Calculated properties

1. ZrSiC2 [P3m1], -4.5% biaxial strain in the (0001) plane: GGA-PBEsol average in-plane stress (tensile positive) -12.35 GPa
2. Al [No. 225]: r²SCAN electrical resistivity at 300 K 2.1 μΩ·cm; vs measured: resistivity 2.82 μΩ cm (bulk)
3. chalcopyrite-type LiN2P, at 15 GPa: GGA-PBEsol mean atomic volume 8.5 A^3/atom; vs measured: LiN2P (I-42d) at ambient pressure: volume 9.31 Å³/atom (diffraction)
4. Ta [Im-3m], -1.5% biaxial strain in the (001) plane: PET-MAD-S 1.6 (machine-learned potential) mean atomic volume 18.0 A^3/atom; vs measured: unstrained Ta (Im-3m): volume 18.01 Å³/atom (diffraction)
5. sodium niobium nitride (NaNbN2) [No. 166]: SCAN me* 0.63 m_e
6. rubidium yttrium sulfide (RbYS2) [No. 166]: mBJ calculated minimum vertical band gap 3.918 eV
7. rutile O2Sn [No. 136]: GGA-PBEsol softest optical mode frequency at q = 0 (negative if unstable) 103.0 cm⁻¹, orientation-averaged phonon thermal conductivity at 300 K 38.22 W m-1 K-1, lattice thermal conductivity κ⊥ (normal to c) at 300 K 31.95 W m-1 K-1, lattice thermal conductivity in the c direction at 300 K 50.76 W m-1 K-1, mean phonon thermal conductivity κph at 300 K, excluding phonon-isotope scattering 40.30 W m-1 K-1; vs measured: thermal conductivity 30.3 W/(m K) (ceramic, 311 K, 98% O2Sn, bulk density 6.62 g/cm3), thermal conductivity 55 W/(m K) (rutile, in the basal plane), thermal conductivity 98 W/(m K) (along c, 300 K)
8. AlBNP [No. 160]: DFT-LDA mean atomic volume 11.3 A^3/atom
9. AlBN2 [No. 160]: GLLB-SC calculated Eg 5.43 eV
10. ordered RbI0.75Br0.25 [No. 221]: optB88-vdW me* 0.34 m_e
11. NbMoCSi [P3m1], on the lattice of WMoCSi: GGA-PBEsol (remark: doubtful) electrical resistivity at 300 K 88.2 μΩ·cm
12. Al3AsP2 [No. 119], on the lattice of Ga3P2As: r²SCAN hole effective mass (harmonic mean over directions) 0.334 m_e
13. cubic perovskite CdCsF3 [No. 221]: SCAN (remark: doubtful) hole effective mass (harmonic mean over directions) 0.948 m_e
14. YAuSn [P63mc]: PET-OMat-S (machine-learned potential) mean atomic volume 23.9 A^3/atom; vs measured: volume 22.87 Å³/atom (diffraction)
15. zinc blende AlP, +2.4% uniaxial strain along [001]: GW (G0W0@PBE) calculated Eg 2.26 eV; vs measured: unstrained AlP (F-43m): band gap 2.45 eV (300 K)
16. CMoN2Ti2 [No. 139]: r²SCAN (remark: without LO-TO splitting) highest Γ-point phonon frequency 625 cm⁻¹